DFT results

formula, space group, case, functional, remark, result, measured
Sn4PbSe5, I4/m, -, DFT (r2SCAN), -, volume 27.8 Å³ per atom, -
MgCd6SeTe6, R3m, -, DFT (r2SCAN), -, volume 34.0 Å³ per atom, -
Ba2MgF6, I4/mmm, -, DFT-PBEsol, -, bulk modulus 65 GPa, -
Hg2Cd4S3Te3, "Cm, No. 8", -, DFT (r2SCAN), -, volume 30.2 Å³ per atom, -
InSbO4, P21/c, -, AFQMC, -, cohesive energy 4.434 eV/atom, -
Al5Rh3, "P-6m2, No. 187", -, DFT-PBEsol, -, formation energy -0.58 eV per atom, -
AlInN2, "R-3m, No. 166", +2.4% biaxial strain in the (0001) plane, DFT (r2SCAN), without LO-TO splitting, highest zone-center phonon 605 cm⁻¹, -
magnesium orthogermanate (Mg2GeO4), "Fd-3m, No. 227", -2% biaxial strain in the (001) plane, rigid-ion Morse (force field), -, "energy relative to the unstrained cell 7.186 meV/atom; mean in-plane stress, positive in tension -5.756 GPa", -
nitrosyl fluoride (NOF), "P212121, No. 19", at 1.5 GPa, HSE06+D3(BJ), "doubtful: the cells may differ in a second way, such as a distortion that only some of them made, so their differences needn't come from the stated change", calculated smallest direct gap 4.399 eV, -
AlAu2Zn, "P4/mmm, No. 123", -, DFT-PBEsol, -, elastic constant C13 135.8 GPa; elastic constant C33 145.1 GPa; elastic constant C44 45.66 GPa; Poisson's ratio (Hill average) 0.444; longitudinal speed of sound in a polycrystal 3.540 km/s; transverse speed of sound in a polycrystal 1.128 km/s, -
1T-tungsten(IV) sulfide, -, -, HSE06+D3(BJ), -, calculated band gap 0.00 eV, WS2 (P63/mmc): band gap 1.38 eV
W2SiGe, "Cmmm, No. 65", on the lattice of Ti2SiGe, DFT-PBEsol, -, density of states within about 0.2 eV of the Fermi level 0.779 states/eV per atom; mean Fermi velocity 5.366 10⁵ m/s, -
CdZnSSe, Pmm2, -, optB86b-vdW, -, volume 24.1 Å³ per atom, -
Sn3Ge3Se2Te4, Cm, -, PBE0, doubtful: the cell's symmetry or starting geometry may have kept it from a lower structure, calculated smallest direct gap 1.087 eV, -
WMo2Ti3Ge2Si, "Amm2, No. 38", -, TPSS, -, volume 15.3 Å³ per atom, -
AgPd2Lu, "P4/mmm, No. 123", on the lattice of ScPd2Ag, DFT-PBEsol, without LO-TO splitting, highest zone-center phonon 207 cm⁻¹, -
PtPdNb, "I4mm, No. 107", -, SCAN+rVV10, -, volume 15.7 Å³ per atom, -
MnV3Hf2, "R-3m, No. 166", -, DFT (r2SCAN), without LO-TO splitting, highest zone-center phonon 318 cm⁻¹, -
PtRh2Co, "I-4m2, No. 119", on the lattice of RuRh2Pt, DFT-PBEsol, without LO-TO splitting, highest zone-center phonon 208 cm⁻¹, -
Pt2SnTiSe8, "P2/m, No. 10", -, optB88-vdW, -, formation energy -0.52 eV per atom, -
La2Cl3I3, "P-6, No. 174", -, PET-MAD-S 1.6 (machine-learned potential), without LO-TO splitting, highest zone-center phonon 232 cm⁻¹, -
NbKTe2, "P-6m2, No. 187", -, DFT (r2SCAN), -, hole mass (harmonic mean over directions) 0.802 m_e, -
Bi2NiLa, "P4/nmm, No. 129", -, DFT (r2SCAN), -, density 9.701 g/cm³; mean distance to the nearest neighbour 2.948 Å; lattice constant a 4.587 Å; lattice constant c 10.01 Å; mean distance from the Ni site to its 4 nearest neighbours 2.643 Å, -
Zn2Pb3Te5, "I-4m2, No. 119", -, BLYP, without LO-TO splitting, highest zone-center phonon 152 cm⁻¹, -
CdZnSeTe, R3m, -0.8% biaxial strain in the (10-10) plane, PBEsol on HSE06 bands+SOC, -, "electron mobility at 300 K (mean over directions) 858.5 cm²/(V s); electron mobility at 300 K (in the strained plane, on average) 858.1 cm²/(V s); electron mobility at 300 K (normal to the strained plane) 859.2 cm²/(V s); hole mobility at 300 K (mean over directions) 129.5 cm²/(V s); hole mobility at 300 K (in the strained plane, on average) 123.0 cm²/(V s); hole mobility at 300 K (normal to the strained plane) 142.6 cm²/(V s)", -
Y2SrF8, "C2/m, No. 12", -1.5% uniaxial strain along [001], HSE06+BSE, -, binding energy of the lowest direct exciton 1.694 eV; energy of the lowest bright exciton 7.798 eV; refractive index at 589 nm with excitons 1.636, -
L12 NiPt3, "Pm-3m, No. 221", +2.25% shear strain between [110] and [001], hybrid DFT (HSE06), -, lowest optical phonon at the zone centre (negative if imaginary) 111.4 cm⁻¹, -
CoPS4, "C2/m, No. 12", -, rVV10, -, formation energy -0.40 eV per atom, -
CuAgYSi2, "I-4m2, No. 119", -, r2SCAN-L, -, volume 17.1 Å³ per atom, -
GaAlIn2Se4, "C2, No. 5", on the lattice of In2AlGaS4, sX-LDA, -, calculated smallest direct gap 1.299 eV, -
Rh2Y2Mg, "Immm, No. 71", at 1.5 GPa, hybrid DFT (HSE06), without LO-TO splitting, highest zone-center phonon 329 cm⁻¹, -
SnCo2Nb, "Fm-3m, No. 225", -, DFT-PBEsol, -, magnetic moment 0.42 μB per atom, saturation moment per atom 0.13 μB (L2_1)